Calculated properties

With PBEsol, we obtain for CsKSe (F-43m) a volume of 42.8 Å3/atom.

With SevenNet-0 (machine-learned potential), we obtain for InCuGe<sub>2</sub>O<sub>6</sub> (No. 146) a volume of 10.7 Å3/atom.

With SevenNet-l3i5 (machine-learned potential), we obtain for CoSi<sub>2</sub> (No. 140) a volume of 12.2 Å3/atom. In experiments on CoSi2 (Fm-3m), the volume is 12.87 Å³/atom (diffraction).

With PBEsol, we obtain for BiNiLa (No. 194) a volume of 24.1 Å3/atom.

With LDA, we obtain for SnGe2C (R3m) a volume of 18.4 Å3/atom.

With LDA, we obtain for CaGe<sub>4</sub>O<sub>9</sub> (No. 5) (-1% (010) biaxial strain) a volume of 11.5 Å3/atom.

With HSE03+SOC, we obtain for Nb<sub>3</sub>TaAs<sub>2</sub>P<sub>2</sub> (No. 8) (-3.6% (001) biaxial strain) a volume of 15.8 Å3/atom.

Calculations on β-AgMgSb (No. 129) (+2.25% (100) biaxial strain) with PBEsol yield a volume of 22.2 Å3/atom. In the lab, unstrained AgMgSb (I-4c2) shows a volume of 22.27 Å³/atom (diffraction).

With r2SCAN+rVV10, we obtain for HfTiSSe<sub>3</sub> (No. 156) a volume of 23.0 Å3/atom.

Calculations on Sn<sub>2</sub>Pd<sub>2</sub>Ba (No. 12) (+2.4% axial strain in the [100] direction) with PBEsol yield a volume of 24.7 Å3/atom.

Calculations on Pd5Ag4 (I4/mmm) with SG4 yield a volume of 15.4 Å3/atom.

With HSE06, we obtain for Bi<sub>2</sub>AlGa (No. 160) a volume of 32.1 Å3/atom.

With HSE06, we obtain for YAuSn (P63mc) a volume of 23.4 Å3/atom. In experiments on it, the volume is 22.87 Å³/atom (diffraction).

Calculations on Pb<sub>5</sub>Se<sub>4</sub>Te (No. 166) with r2SCAN yield a volume of 30.5 Å3/atom.

Calculations on Cs2CoS2F (P-3m1) with PET-OMAD-S (machine-learned potential) yield a volume of 21.0 Å3/atom.

Calculations on ZnCuYMg (No. 216) with r2SCAN yield a volume of 18.8 Å3/atom.